DFT results

DFT-r2SCAN predicts that the (101) surface of chalcopyrite cadmium tin diphosphide (I-42d, no. 122) has an E_surf of 0.69 J/m2.
r2SCAN+rVV10 predicts that orthorhombic NaMg₂GaTe₄ (Pnma, no. 62) has a magnetization M of 0.00 Bohr magnetons per atom.
DFT-r2SCAN gives half-Heusler ZrPdBi a heat of formation of -0.48 eV atom⁻¹.
DFT-r2SCAN gives cubic Ca₃PbS₄ (I-43m, no. 217) a ρ of 3.93 g cm⁻³, an E_compound − E_competing phases of 16 meV/atom and a crystal binding energy relative to isolated atoms of 4.60 eV atom⁻¹.
DFT-r2SCAN predicts that TiTa2Ru8Al7 (Cmmm) has a magnetization M of 0.00 Bohr magnetons per atom.
r2SCANh gives Ba31CaTi7SiN32 (P1) a ρ of 5.63 g cm⁻³.
DFT-r2SCAN predicts that Ti2AgC (P-3m1) has a heat of formation of -0.55 eV atom⁻¹.
Measurements on MgFe2O4 (alloy, Fd-3m) find a bulk modulus of 176.3 GPa (ultrasonics at 300 MPa). DFT-r2SCAN gives monoclinic magnesium ferrite (MgFe₂O₄) (P2/c, no. 13) an incompressibility of 183 GPa.
r2SCAN+rVV10 predicts that tetragonal Li₂Tl₃AgIn₆Se₁₂ (I-4, no. 82) has a magnetization M of 0.00 Bohr magnetons per atom.
r2SCAN+U gives spinel zinc chromite a calculated band-gap energy of 3.09 eV.
r2SCAN+rVV10, against HSE06's band edges gives interstitial H in Be4PoTe3 (P-43m) a min(E_T − E_V, E_C − E_T) for the deepest defect level of 0.68 eV, a donor CTL below the CB minimum of 1.52 eV, an acceptor energy level E_A measured from the top of the valence band of 0.68 eV and a formation energy of H_i⁺ at the VBM of 1.54 eV.
r2SCAN+rVV10 gives orthorhombic GeSi₃C₄ (Pmn2₁, no. 31) a V/N of 10.7 Å³ per atom.
Experimentally, CaS (Fm-3m) has a formation enthalpy of -480 kJ/mol (298 K). r2SCAN+rVV10 predicts that B1 calcium monosulfide has a heat of formation of -2.49 eV atom⁻¹.
r2SCAN+U predicts that orthorhombic Mg₉MnO₁₀ (Cmmm, no. 65) has a maximum atomic magnetic moment μ_max of 4.14 μB, a saturation magnetisation μ_0M_s of 0.00 T and a lowest energy among non-FM spin configurations, referenced to FM of -55 meV per magnetic atom.
DFT-r2SCAN gives tetragonal NdAcON (P4/mmm, no. 123) a ρ of 9.12 g cm⁻³ and a total DOS at the Fermi energy of 0.267 per eV per atom.
DFT-r2SCAN predicts that orthorhombic Fe₃NiAl₄ (Pmma, no. 51) has a magnetization M of 0.00 Bohr magnetons per atom.
DFT-r2SCAN predicts that Pt2Bi3 (R-3c) has a magnetization M of 0.00 Bohr magnetons per atom.
DFT-r2SCAN gives the (210) surface of orthorhombic Ga₄SnO₇ (Pmn2₁, no. 31) an E_vac − E_VBM of 6.39 eV.
DFT-r2SCAN gives LiTlSe2 (I-42d) a magnetization M of 0.00 Bohr magnetons per atom.
derived from HSE06, and from the study of self-trapping (r2SCAN+rVV10, with the carrier's self-interaction removed), with any spin-orbit correction gives triclinic KNaSb(AsF₆)F₄ (P1, no. 1) a calculated band gap (including any spin-orbit correction) minus the self-trapped hole level depth of 1.46 eV.
DFT-r2SCAN predicts that the (111) surface of Fe5GeSi2 (Cmcm) has an E_vac − E_F of 4.47 eV.
DFT-r2SCAN gives monoclinic ScSbS₃ (P2₁/m, no. 11) an electronic dielectric permittivity ε_el (r2SCAN meta-GGA) of 8.15.
DFT-r2SCAN predicts that spinel MgGa2O4 (Fd-3m) has a calculated minimum direct energy gap of 4.11 eV.
DFT-r2SCAN gives the (100) surface of orthorhombic Cs₃ErAs₂ (Pccm, no. 49) an E_surf of 0.17 J/m2.
DFT-r2SCAN predicts that the (001) surface of monoclinic Ba₃Al₁₂S₂₀ (Pm, no. 6) has an E_surf of 0.58 J/m2.
DFT-r2SCAN predicts that monoclinic Zr₂O(AsO₄)₂ (C2/m, no. 12) has a ρ of 4.25 g cm⁻³, an E_compound − E_competing phases of -18 meV/atom and a crystal binding energy relative to isolated atoms of 5.71 eV atom⁻¹.
derived from HSE06, and from the study of a defect (r2SCAN, against HSE06's band edges, with one trapped carrier's self-interaction removed) gives Zn_Ga in monoclinic KNaGa₂O₄ (Pc, no. 7) an energy distance of the dopant acceptor level from the valence or conduction band edge, whichever is closer of 1.98 eV.
DFT-r2SCAN predicts that orthorhombic Mn₂AuTe₆ (Pbca, no. 61) has a V/N of 27.7 Å³ per atom.
DFT-HSE06 predicts that β-calcium orthosilicate has a calculated band-gap energy of 6.64 eV.
DFT-r2SCAN predicts that monoclinic Li₃Hg₂Zn₇In₃S₁₅ (Cm, no. 8) has a magnetization M of 0.00 Bohr magnetons per atom.
DD-RSH-CAM gives hexagonal cadmium hydroxide chloride (Cd(OH)Cl) (P6₃mc, no. 186) a calculated fundamental gap at the DD-RSH-CAM level of 5.68 eV.
DFT-r2SCAN predicts that Tutton's salt K₂Zn(SO₄)₂·6H₂O has a shear modulus μ of 12 GPa and a Young's modulus of elasticity of 31 GPa.